Computed values

stannite-type CuMn2InSe4 in I-42m by r2SCAN -> CBM effective mass 0.23 m_0
LaScAg2Cd2As4 in P3m1 by r2SCAN (remark: doubtful) -> CBM effective mass 0.59 m_0
C5H4N2O3Se2 in P-1 by mTASK -> CBM effective mass 3.12 m_0
Pb2I3Br in P-3m1 by LDA -> CBM effective mass 0.43 m_0
Lu4Cu4Se7S in Imm2 by mBJ -> CBM effective mass 0.34 m_0
Zn2CdMgS4 in I-42m, +0.75% isotropic strain within the (001) plane by PBEsol -> CBM effective mass 0.18 m_0
PbCd2SSe2 in Cm by r2SCAN -> CBM effective mass 0.72 m_0
strontium trisulfide (SrS3) in Aea2 by PBEsol (remark: doubtful: two programs disagree under PBEsol) -> CBM effective mass 0.67 m_0
Ga2CuPS2 in I-4m2 by PBEsol -> CBM effective mass 0.12 m_0
Zn3Mg2S2Te3 in R3m, -2% uniaxial strain parallel to [1-100] by PBEsol -> CBM effective mass 0.17 m_0
Pt2SnHfS8 in C2/m by r2SCAN -> CBM effective mass 0.38 m_0
TlHBr2 in I4/mcm by PBEsol -> CBM effective mass 0.27 m_0
Bi3Mg4Rb in P4/mmm by r2SCAN -> CBM effective mass 0.38 m_0
Fr2AsOF5 in I4mm, -0.8% uniaxial strain parallel to [110] by HISS -> CBM effective mass 0.55 m_0
VSc2AsO8 in I-4, +2% uniaxial strain parallel to [001] by LDA -> CBM effective mass 3.06 m_0
zinc telluride (ZnTe) in R3m by PBEsol -> CBM effective mass 0.09 m_0 [lab value: ZnTe (F-43m): electron mass 0.13 m_e]